DFT results

With r2SCAN, we obtain for monoclinic Pd$_3$Ge$_2$O$_5$ (space group No. 12) (remark: the magnetic order is undecided) a maximum on-site magnetic moment of 0.30 μB, a magnetization of 0.05 T and an abs(P(E$_F$)) of 13 %.
With HSE06, we obtain for orthorhombic Ga$_3$AlN$_4$ (space group No. 31) a formation energy of -0.80 eV atom⁻¹.
With PET-MAD, harmonic, on a structure that the potential relaxed and DFT didn't, we obtain for YNiHfN3 (space group Pnma) a lowest Γ-point optical phonon frequency from a machine-learned potential (negative if imaginary) of 45 cm^-1, a highest Γ-point phonon frequency without LO-TO splitting (machine-learning potential) of 907 cm^-1, a phonon ω$_{min}$ over cell-doubling q (ML potential, < 0 if imaginary) of 45 cm^-1, an imaginary soft-mode frequency from an ML potential (most negative value, 0 if none) of 0 cm^-1, a highest phonon frequency from a machine-learned interatomic potential of 910 cm^-1 and a MLIP-predicted mean phonon wavenumber of 351 cm^-1.
Calculations on monoclinic Ti$_5$W (space group No. 12) with LDA yield a bulk modulus of 143 GPa.
With spin-polarised G0W0 from HSE06 (with r2SCAN+U's spin-orbit coupling added), we obtain for triclinic Li$_7$Nb$_2$O$_9$ (space group No. 2) (start: HSE06) an energy separation between spin-up and spin-down conduction band minima from one-shot GW on HSE06 with spin-orbit interaction of 2.55 eV and an E(lowest empty d) − E$_{CBM}$ (G₀W₀/HSE06 + SOC) of 2.54 eV.
With r2SCAN+rVV10, we obtain for the (100) face of monoclinic Cd$_3$In$_4$Se$_9$ (space group No. 5) a surface energy γ of 0.59 J/m2.
With r2SCAN, we obtain for TaNb3Mn8Sn4 (space group Pm-3m) a V/N of 16.5 Å³/atom.
Calculations on cubic NbV$_4$Ga$_3$ (space group No. 229) with r2SCAN yield a G of 50 GPa and a Young modulus of 134 GPa.
Calculations on tetragonal ZnCrTiSe$_3$S (space group No. 76) with r2SCAN+rVV10 yield a V/N of 20.4 Å³/atom.
Calculations on trigonal Cr$_2$SnTe$_5$ (space group No. 143) with r2SCAN+rVV10 (remark: the magnetic order is undecided) yield a magnetic moment per atom of 0.69 μB/atom.
Calculations on orthorhombic Cr$_5$PdGa$_6$ (space group No. 71) (double counting: fixed, bands: pbesol, kelvin: 600) with PBEsol+DMFT at 600 K with a fixed double counting yield a magnetic-ion contribution to the states at the poorer edge of the DMFT gap (0 if there is no gap or a wide band sets it) of 0.00 %.
Calculations on rhombohedral LiBeTiF$_7$ (space group No. 146) with r2SCAN+U yield a bulk modulus of 15 GPa.
With r2SCAN+rVV10, we obtain for Zn2Al2PN5 (space group Pc) a V/N of 10.4 Å³/atom.
With r2SCAN, we obtain for rhombohedral CsInO$_2$ (space group No. 166) a magnetic moment per atom of 0.00 μB/atom.
With r2SCAN, we obtain for triclinic AlMo$_2$N$_5$ (space group No. 2) a formation energy of -0.65 eV atom⁻¹.
Calculations on α-quartz germanium(IV) oxide with r2SCAN yield a magnetic moment per atom of 0.00 μB/atom.
Calculations on the (023) face of orthorhombic BaZnSb$_2$Te$_5$ (space group No. 63) with r2SCAN yield a surface energy γ of 0.22 J/m2.
With r2SCAN+rVV10, we obtain for monoclinic niobium triselenide (space group No. 11) a V/N of 21.8 Å³/atom. In the lab, it shows a volume of 21.24 Å³/atom (diffraction).
With HSE06, we obtain for monoclinic BeAl$_2$GeN$_4$ (space group No. 7) a magnetic moment per atom of 0.00 μB/atom.
With r2SCAN, we obtain for monoclinic K$_5$Ba$_3$Nb$_4$Mo$_4$O$_{24}$ (space group No. 5) a V/N of 12.9 Å³/atom.
Calculations on orthorhombic InYBa₃Sb₄ (space group Pnnm, #58) with HSE06 yield a V/N of 38.2 Å³/atom.
With r2SCAN, we obtain for rhombohedral TaRe$_2$C$_2$ (space group No. 166) a bulk modulus of 372 GPa.
Calculations on rhombohedral Cd$_3$IrO$_6$ (space group No. 148) with r2SCAN yield a volumetric mass density of 8.04 g/cm^3 and a cohesion energy of 3.76 eV atom⁻¹.
Calculations on tetragonal Ba$_3$Zr$_2$S$_7$ (space group No. 136) with r2SCAN+rVV10 yield a volumetric mass density of 4.26 g/cm^3, a decomposition energy (negative if stable) of -1 meV atom⁻¹ and a cohesion energy of 5.56 eV atom⁻¹.